crystal  symmetry  case  lab value  method  remark  result
SnHfSe₄  P3̄m1  biaxially strained by -0.8% in the (0001) plane  -  PBE+D3(BJ)  -  a-axis lattice constant 3.742 Å; unit-cell parameter c 12.24 Å; volumetric mass density 6.859 g cm⁻³; average nearest-neighbor distance ⟨d_NN⟩ 2.688 Å; shortest Sn–neighbor distance in the first coordination shell 2.703 Å; maximum first-shell Sn–neighbour separation r_max 2.703 Å
B2 RhY  Pm3̄m  -  -  RPBE  -  direction-averaged Drude plasma frequency 4.127 eV; ⟨ρλ⟩ (orientational average) 15.41 10⁻¹⁶ Ω m²
SnRuPb₂O₆  I4/m  -  -  DFT-PBE  doubtful: it includes the strain energy of another functional's geometry  ΔH_f -1.03 eV/atom
Cu₂H₂OS  Pm  -  -  DFT-PBE  doubtful  unit-cell parameter c 4.354 Å; conventional-cell β 90.87 deg
rock-salt cadmium selenide  -  +3.6% uniaxial strain parallel to [111]  unstrained CdSe (P63mc): volume = 28.05 Å³/atom (diffraction)  SCAN  -  volume per atom 23.3 Å³ per atom
AuNi₇  P4/mmm  biaxially strained by -3% in the (001) plane  -  DFT-PBE  -  theoretical bandgap energy 0.00 eV
Ga₃AlAs₂Sb₂  P1  P1-ordered, unlike-pair fraction 46%  -  PET-OMat-S (machine-learned potential)  -  polycrystalline shear modulus in the Voigt-Reuss-Hill approximation 32.11 GPa; VRH-averaged elastic modulus E 79.95 GPa; Γ-point frequency of the computational cell's topmost phonon branch 338.1 cm^-1; ΔE relative to the Cm configuration -9.395 meV per atom; Voigt-Reuss-Hill Poisson ratio ν_VRH 0.245; Vickers hardness predicted by an empirical model 4.848 GPa
wurtzite GaN  P63mc  -  band gap = 3.39 eV (bulk)  DFT-PBEsol  -  theoretical bandgap energy 1.90 eV
zinc-blende gallium phosphide  -  -  band gap = 2.25 eV (zincblende, 300 K)  HSE06+D3(BJ)  -  theoretical bandgap energy 2.30 eV
AsBNP  P3m1  -  -  DFT-PBEsol  -  ΔH_f 0.22 eV/atom
MgO  Fm-3m  +3% biaxial strain in the (111) plane  unstrained MgO (rocksalt, Fm-3m): highest zone-centre phonon = 396 cm⁻¹ (single crystal, 300 K, infrared spectroscopic ellipsometry)  DFT (r2SCAN)  without LO-TO splitting  highest Γ-point phonon frequency 351 cm^-1
tetragonal chromium monoboride  I4₁/amd  +6.75% [110]/[001] shear strain  unstrained CrB (orthorhombic, Bf type, Cmcm): band gap = 0 eV (metallic, no gap)  vdW-DF-C09  -  theoretical bandgap energy 0.00 eV